Simulation summary

When AsS₂Tl [P2₁/c] is calculated with DFT-r2SCAN, the formation enthalpy is -0.3 eV per atom.
We ran r²SCAN+rVV10 on Na5Te3 [I4/m] and found that its formation enthalpy is -1.0 eV per atom.
We ran DFT-r2SCAN on CrO₄Ti [I4₁md] and found that its cell volume per atom is 10 A^3/atom.
We ran DFT-HSE06 on AgLa₃Se₇Si [P6₃] and found that its computed smallest direct gap is 2.53 eV, its calculated density is 5.89 g/cm3 and its formation energy with respect to competing phases is -44 meV atom⁻¹.
We ran r²SCANh on CaCdO₂ [R-3m] and found that its formation enthalpy is -2.2 eV per atom.
When Al₂Si₂Sr [P-3m1] is calculated with DFT-r2SCAN, the formation enthalpy is -0.4 eV per atom.
We ran DFT-r2SCAN on K2SeS2 [Cmc21] and found that its net magnetic moment μ is 0.0 μB per atom.
We ran DFT-PBE on AsFe₃Ga [P-6m2] and found that its site magnetic moment (max.) is 2.20 μ_B, its net magnetization is 0.95 T, its magnitude of the spin polarization at the Fermi level is 7 % and its lowest energy among non-FM spin configurations, referenced to FM is 20 meV per magnetic atom.
In experiments on HgSe (α, F-43m), the formation enthalpy is -60 kJ/mol (298.15 K, third-law evaluation, gas flow vapour pressure). We ran r²SCAN+D4 on HgSe [Pnma] and found that its formation enthalpy is -0.2 eV per atom.
We ran r²SCAN+U on CaMn₂O₆Y [P2₁/m] and found that its formation enthalpy is -2.8 eV per atom.
When AsF₆K₃ [C2/m] is calculated with DFT-r2SCAN, the net magnetic moment μ is 0.0 μB per atom.
When K2FeSbSe4 [P-1] is calculated with r²SCAN+rVV10, the calculated density is 4.01 g/cm3, the formation energy with respect to competing phases is 23 meV atom⁻¹ and the energy of cohesion is 3.38 eV per atom.
In experiments on Fe2As (P4/nmm), the volume is 13.10 Å³/atom (diffraction). We ran r²SCAN+rVV10 on Fe2As [P4/nmm] and found that its cell volume per atom is 14 A^3/atom.
We ran DFT-r2SCAN on V3Re5B4 [Amm2] and found that its calculated density is 14.07 g/cm3, its formation energy with respect to competing phases is 41 meV atom⁻¹, its energy of cohesion is 6.87 eV per atom and its density of states at the Fermi level is 0.63 per eV per atom.
When BiCs₃O₄ [I-42m] is calculated with r²SCAN+rVV10, the net magnetic moment μ is 0.0 μB per atom.
We ran PBE0 on CdF₆Pb₂ [P-3m1] and found that its cell volume per atom is 16 A^3/atom.
When F₆ReV [R-3] is calculated with r²SCAN+U, the calculated density is 5.32 g/cm3 and the formation energy with respect to competing phases is 61 meV atom⁻¹.
When F₇TcV [P4/m] is calculated with r²SCAN+U, the cell volume per atom is 18 A^3/atom.
We ran DFT-r2SCAN on AsAuLi₂ [F-43m] and found that its cell volume per atom is 15 A^3/atom.
We ran r²SCAN+U on Rb7Mn2F11 [Cmmm] and found that its calculated density is 3.83 g/cm3 and its formation energy with respect to competing phases is 54 meV atom⁻¹.
We ran r²SCAN+U on CaNiO₆Se₂ [P-1] (remark: the magnetic order is undecided) and found that its net magnetic moment μ is 0.0 μB per atom.
We ran DFT-r2SCAN on NiAuSnBi [P3m1] and found that its net magnetic moment μ is 0.0 μB per atom.
When C₂N₂O₂S₂ [C2/c] is calculated with an optimally tuned hybrid, the computed band gap is 3.2 eV.
When ClH₂O₂P [P1] is calculated with r²SCAN+D4, the formation enthalpy is -1.2 eV per atom.
When Rh₃Sb₄U₃ [I-43d] is calculated with DFT-PBE, the cell volume per atom is 22 A^3/atom.
When AsCo₆Mn₃Sn₂ [Cmmm] is calculated with DFT-r2SCAN, the cell volume per atom is 13 A^3/atom.
When B₃P₅W [P3m1] is calculated with DFT-r2SCAN, the calculated density is 5.18 g/cm3, the formation energy with respect to competing phases is 32 meV atom⁻¹ and the energy of cohesion is 5.26 eV per atom.
When K2O8PbS2 (R-3m) is measured, the density is 4.33 g/cm³ (palmierite). We ran DFT-PBE on palmierite (K₂O₈PbS₂) and found that its calculated density is 4.10 g/cm3, its formation energy with respect to competing phases is -5 meV atom⁻¹ and its energy of cohesion is 4.43 eV per atom.
When rhombohedral BiAlO3 [R3c] is calculated with DFT-HSE06, the computed smallest direct gap is 4.08 eV.
When Sr2CeO4 [I4/mmm] is calculated with DFT-PBE, the computed band gap is 2.5 eV.
Experiment gives CrS (P63/mmc) a volume of 14.81 Å³/atom (diffraction). When CrS [P4₂/mmc] is calculated with r²SCAN+rVV10, the cell volume per atom is 20 A^3/atom.
When OV [P6₃/mmc] is calculated with PBE+U, the net magnetic moment μ is 0.0 μB per atom.